Calculated properties

Q: What does r²SCAN give for güggenite (Cu2MgO3) (uniaxial [100] strain of -0.5%)?
A: The V/N is 10 Å³ per atom.
When unstrained Cu2MgO3 (Pmmn) is measured, the volume is 9.94 Å³/atom (diffraction).

Task: estimate the r²SCAN result for BiMg2PO6 in Cmcm, no. 63.
Answer: V/N 12 Å³ per atom
Experiment gives BiMg2PO6 (Pnma) a volume of 12.25 Å³/atom (diffraction).

Task: estimate the GGA-PBEsol result for A15 Mo3Ge in Pm-3n (at 4.5 GPa).
Answer: V/N 15 Å³ per atom

Task: estimate the PET-OMat-S (machine-learned potential) result for Ti8Co4SnSb3 in Cm.
Answer: V/N 17 Å³ per atom

Task: estimate the PET-MAD-S 1.6 (machine-learned potential) result for ordered Be2Hf0.25Ti0.75 in Fmmm, no. 69.
Answer: V/N 12 Å³ per atom

Q: What does PET-MAD-S 1.6 (machine-learned potential) give for Ti2TaIr in P4/mmm?
A: The V/N is 16 Å³ per atom.

Q: What does LDA give for MgHg2SeTe2 in P3m1, no. 156?
A: The V/N is 31 Å³ per atom.

Task: estimate the r²SCAN result for PtCu4Ag2 in Imm2, no. 44.
Answer: V/N 14 Å³ per atom

Task: estimate the r²SCAN result for Bi4Ga4CdSe in R3m, no. 160 (at 4 GPa).
Answer: V/N 29 Å³ per atom

Task: estimate the GGA-PBEsol result for Al3Co2Fe in P4/mmm, no. 123.
Answer: V/N 11 Å³ per atom

Task: estimate the PET-OMAD-S (machine-learned potential) result for AuPd in R-3m, no. 166 (biaxially strained by -1.5% in the (11-20) plane).
Answer: V/N 16 Å³ per atom

Q: What does GGA-PBEsol give for ZnGdAsO in P4/nmm, no. 129?
A: The V/N is 17 Å³ per atom.

Q: What does GGA-PBEsol give for CoVGe in Pnma, no. 62 (biaxially strained by -2.4% in the (001) plane)?
A: The V/N is 12 Å³ per atom.

Task: estimate the r²SCAN result for Cu3As in Pm-3m.
Answer: V/N 23 Å³ per atom
Measurements on Cu3As (P-3c1) find a volume of 13.48 Å³/atom (diffraction).

Q: What does r2SCAN+D3(BJ) give for C28H20F4N6 in P21/m, no. 11 (at 1.5 GPa)?
A: The V/N is 9 Å³ per atom.
Experimentally, C28H20F4N6 (P21/m) at ambient pressure has a volume of 10.27 Å³/atom (150 K, diffraction).

Task: estimate the r²SCAN result for TaAsP in P2/c, no. 13.
Answer: V/N 17 Å³ per atom